First-principles data

compound	space group	case	theory	volume [Å³ per atom]	measured
MgCd5S2Te4	P3m1	at 6 GPa	r2SCAN	28.3	-
Ti (titanium)	P6/mmm, no. 191	-	LDA	15.9	Ti (P63/mmc): volume = 17.66 Å³/atom (diffraction)
vulcanite cupric telluride	-	biaxial ε∥ = +4.5%, (001) plane	HSE06+D3(BJ)	21.4	unstrained CuTe (Pmmn): volume = 21.37 Å³/atom (diffraction)
strontium silver aluminum germanide (SrAg2AlGe)	Imm2, no. 44	-	PBEsol	21.1	-
FeB-type titanium monosilicide	-	biaxial ε∥ = -0.8%, (100) plane	PBEsol	14.4	-
intermetallic CaPd2Ag4	I4/mmm, no. 139	-	r2SCAN+SOC	18.5	-
La2SbTe	C2/m	-	N12	33.1	-
HfGa2	Cmcm	-	HSEsol+SOC	17.4	HfGa2 (I41/amd): volume = 17.36 Å³/atom (diffraction)
VB2	P63/mmc	-	HSE06	8.1	VB2 (P6/mmm): volume = 7.82 Å³/atom (diffraction)
intermetallic Ta3ZrW2	P4/mmm, no. 123	-	PBEsol	17.6	-
intermetallic LaAg3Al2	Cmmm, no. 65	-	SOGGA	19.4	LaAg3Al2 (P6/mmm): volume = 20.21 Å³/atom (diffraction)
Tl2MgCaBrCl5	P1, no. 1	at 4 gigapascals	PBEsol	24.1	-
intermetallic Ta5Mo2	I4/mmm, no. 139	-	PBEsol	16.9	-
intermetallic Tl4Bi	P-3m1, no. 164	-	PBEsol	29.1	-
intermetallic LaZnAl	Imma, no. 74	-	PBEsol	20.9	-
Sr3AsP	Pmmn	-	LDA	30.3	-